Calculated properties

Formula; Symmetry; System; measured; Functional; Remark; Result
tetragonal KLaSn₂O₆; P4/mmm; +2.4% uniaxial strain along [100]; -; r2SCAN; -; "total energy per atom referenced to zero strain 5.755 meV per atom; σ (uniaxial, tension positive) 5.814 GPa"
rhombohedral Zn₂In₂S₅; R3m; -2.25% biaxial strain in the (11-20) plane; -; SevenNet-l3i5+D3(BJ) (machine-learned potential); -; "total energy per atom referenced to zero strain 6.032 meV per atom; average of the two in-plane principal stresses (tension taken as positive) -1.916 GPa"
monoclinic Ca₂CuF₈; C2/m; -; -; SevenNet-l3i5 (machine-learned potential); without LO-TO splitting; top zone-centre optical mode 570 cm⁻¹
monoclinic Mg₃CdHf₄Ni₆; Pm; -; -; r2SCAN; doubtful: the average over energy may be far from the value at the Fermi level itself, and can even change the other way; density of states within about 0.4 eV of the Fermi energy 0.604 states/eV per atom
IrRh2CoAl4; R-3m; -; -; HSE06; -; density of states within about 0.2 eV of the Fermi energy 0.219 states/eV per atom
CoAgCu3; R3m; -3% biaxial strain in the (0001) plane; -; PBEsol; -; "density of states within about 0.2 eV of the Fermi energy 0.557 states/eV per atom; degree of spin polarisation around EF -43.34 %; largest local magnetic moment (spin contribution) 1.504 Bohr magnetons; average of the two in-plane principal stresses (tension taken as positive) -11.93 GPa"
Nb7Ge; I4/mmm; -; -; PET-OMat-S (machine-learned potential); -; enthalpy of formation -0.06 eV per atom
rhombohedral MgPb₃Se₂Te₂; R3m; -2% biaxial strain in the (10-10) plane; -; PBEsol; -; electron band mass 0.19 m_0
monoclinic IrMn₃Ag₂; Pm; -1% biaxial strain in the (001) plane; -; HSE06; -; "density of states within about 0.2 eV of the Fermi energy 0.386 states/eV per atom; degree of spin polarisation around EF -16.14 %; largest local magnetic moment (spin contribution) 4.516 Bohr magnetons"
monoclinic C₄HAs₅; P2₁/c; -; -; rVV10; -; "isotropic shear modulus μ (Hill approximation) 22.97 GPa; Young's modulus (Voigt–Reuss–Hill average) 55.10 GPa; Poisson's ratio (Voigt–Reuss–Hill average) 0.199"
trigonal Sn₂GeSeTe₂; P3m1; -; -; HSE06; -; enthalpy of formation -0.23 eV per atom
Ba2IrAu; R3m; -; -; r2SCAN; -; "cell length a 4.597 angstrom; cell length c 25.44 angstrom; mass density 7.103 g/cm3; average nearest-neighbor distance 2.999 angstrom"
ZrSn2Se6; P-31c; -; -; HSE06+D3(BJ); -; calculated min. direct gap 1.074 eV
cubic V₃Fe; Pm3̄n; -; -; optB86b-vdW; doubtful; density of states within about 0.2 eV of the Fermi energy 0.791 states/eV per atom
NiAs-type NbS; P63/mmc; -; volume 15.42 Å³/atom (diffraction); r2SCAN; -; volume per atom 15.6 Å³ per atom
L12 Sc₃In; -; -; Sc3In (P63/mmc): volume 23.13 Å³/atom (diffraction); r2SCAN; -; volume per atom 23.2 Å³ per atom
HfTiGe2O8; C2/m; on the lattice of HfSnGe2O8; -; r2SCAN; -; compression modulus 201 GPa
rhombohedral NaLi₂Rh₃S₆; R3̄; -; -; TPSS; doubtful; electron band mass 0.40 m_0
Ti4WMn5; P4/mmm; -; -; WC; -; calculated bandgap energy 0.00 eV
orthorhombic SrSn₂Se₃; Immm; -1.2% uniaxial strain along [010]; -; HLE17; -; calculated bandgap energy 1.31 eV
tetragonal CuAlSnSe₄; I4̄; -; -; PBEsol; -; "optical absorption threshold at 10 per micron 1.310 eV; optical reflectivity at a wavelength of 589 nm 27.88 %; n(589 nm) 3.093; extinction coefficient k at 589 nm 0.634; n(193 nm) 1.726; extinction coefficient k at 193 nm 2.193"
triclinic C₁₀H₆Cl₂N₂S₂; P1̄; at 2 GPa; -; r2SCAN+rVV10; -; directionally averaged hole effective mass (harmonic mean) 3.922 m_0
cubic Pd₃Ga₇; Im3̄m; -; -; PBEsol; -; enthalpy of formation -0.46 eV per atom
orthorhombic VNiSi; Pnma; -; -; LAK; -; density of states within about 0.4 eV of the Fermi energy 0.706 states/eV per atom